- KCd2As2 in P-3m1: r2SCAN net magnetic moment 0.00 μB per atom
- BaOsF₆ in No. 148: r2SCAN (remark: the magnetic order is undecided) largest atomic moment 1.03 μB, magnetisation 0.20 T, lead of parallel spins over the best other order 1 meV per magnetic atom
- CsAuF₆ in No. 166: r2SCAN net magnetic moment 0.00 μB per atom
- Ru₄AlSi₃ in No. 146: r2SCAN formation energy -0.66 eV per atom
- Gd3AlN in Pm-3m: r2SCAN formation energy -0.95 eV per atom
- HgZrTe₂ in No. 164: r²SCAN+rVV10 formation energy -0.72 eV per atom
- LaNiIn in No. 12, (100) facet: RPBE adsorption energy of N by RPBE -0.97 eV
- MgIr₃B₂ in No. 119: r2SCAN density 14.16 g/cm³, energy above competing phases 26 meV/atom, cohesive energy 6.30 eV/atom, states at Fermi level 0.33 per eV per atom
- orthorhombic LaGaO3 in Pnma: r2SCAN volume 11.8 Å³ per atom [expt.: volume 11.78 Å³/atom (diffraction)]
- MoC electrode on 2.8-nm-thick HfO₂ and 0.7-nm-thick SiO₂ with 1 aluminum atom(s) in the capping plane, 3 oxygen-plane and 4 contact-plane sites unoccupied, and 3 nitrogen atom(s) in the second plane: PBEsol interface line-up with HSE06 oxide band edges effective work function 4.70 eV
- Na₂TlCuO₂ in No. 139, (112) facet: r²SCAN+rVV10 electron affinity by the slab's functional 2.87 eV, ionisation energy by the slab's functional 3.18 eV
- Si(O)(O)–Si dimer bearing H₃C on the left and OH on the right (−2% applied strain): VASP (PBE, initial state) O 1s shift 0.25 eV, Si 2p shift of the left atom 1.21 eV
- Ho2NiBi4 in P-4m2: r2SCAN formation energy -0.57 eV per atom
- GaN: GaN with 2 C added and 1 N removed, structure 397de9: r2SCAN energy from the start -0.59 eV
- LaPdGeSi₂ in No. 107: r2SCAN volume 19.1 Å³ per atom
- Sr impurity in Al₄Ga₂₆In₆N₃₆: HSE06 multiphonon capture (equal parabolas, linear coupling) plus radiative capture log10 of the hole capture coefficient -7.01 cm³/s
- GaOCl in Pca21: r²SCAN+rVV10 hole mass in the heaviest direction 9.61 mₑ, holes' distance to the next band at their edge 0.15 eV, electrons' least distance to the next band, among the states near their edge 2.94 eV, holes' least distance to the next band, among the states near their edge 0.03 eV
- Hf₉Pb₃C₇ in No. 156, nonmagnetic calculation: r²SCAN+rVV10 volume 16.0 Å³ per atom
- ThSn₃N in No. 166: PBE volume 25.8 Å³ per atom
- AcNiGe₂ in No. 59, (011) facet, nonmagnetic calculation: r2SCAN surface energy 1.04 J/m²
- Zn₂Sb₂O₇ in No. 227: r2SCAN theoretical band gap 2.04 eV
- RaBaPd₂P₂ in No. 4, (100) facet: r2SCAN work function 2.54 eV
- Li₁₃Ta₄O₁₆F in No. 87: r²SCAN+rVV10 net magnetic moment 0.00 μB per atom
- LaIrSi₂ in No. 63, (110) facet: r2SCAN work function 2.96 eV
- LiCu₂P in No. 164: r2SCAN net magnetic moment 0.00 μB per atom
- Sr₂SiSe₄ in No. 4: r²SCAN+rVV10 volume 27.7 Å³ per atom
- CsBaInSe3 in Cmcm: r²SCAN+rVV10 volume 37.5 Å³ per atom
- NiRhP in P4/nmm: r²SCAN+rVV10 net magnetic moment 0.00 μB per atom
- Ac3Ni4Si4 in I4/mmm: r²SCAN+rVV10 density 7.46 g/cm³, energy above competing phases 54 meV/atom, cohesive energy 5.23 eV/atom, states at Fermi level 0.57 per eV per atom
- LiNiN in P-6m2: r²SCAN+rVV10 density 3.55 g/cm³, cohesive energy 3.85 eV/atom
- TbRu₂Al₂B in No. 123: r2SCAN density 7.46 g/cm³, energy above competing phases -1 meV/atom, states at Fermi level 0.38 per eV per atom
- HgMoO₄ in No. 15, (111) facet: HSE06, with the vacuum from r²SCAN+rVV10 ionisation energy by HSE06 8.15 eV, electron affinity by HSE06 at the most stable face 4.63 eV